Task: estimate the r2SCAN meta-GGA result for LaZn3Si (space group I4mm).
Answer: average volume per atom 19 Å³ per atom

Q: What does r2SCAN meta-GGA give for monoclinic LuTa$_{3}$O$_{9}$ (space group No. 11)?
A: The average volume per atom is 12 Å³ per atom.

Task: estimate the r2SCANh result for triclinic Bi$_{17}$Sc$_{6}$O$_{33}$(BO$_{3}$) (space group No. 1).
Answer: average volume per atom 16 Å³ per atom

Q: What does r2SCAN meta-GGA give for hexagonal LaCuSi (space group No. 194)?
A: The average volume per atom is 22 Å³ per atom.
Measurements on it find a volume of 21.41 Å³/atom (diffraction).

Task: estimate the r2SCAN meta-GGA result for orthorhombic RaLaAlO$_{4}$ (space group No. 19).
Answer: average volume per atom 15 Å³ per atom

Q: What does r2SCAN meta-GGA give for Gd2Mg3Cd (space group P63/mmc)?
A: The average volume per atom is 26 Å³ per atom.

Task: estimate the DFT (PBEsol) result for YNiAl4Ge2 (space group R-3m).
Answer: average volume per atom 18 Å³ per atom

Q: What does HSE06 hybrid DFT give for monoclinic ordered GeSe$_{0.75}$S$_{0.25}$ (space group No. 6)?
A: The average volume per atom is 24 Å³ per atom.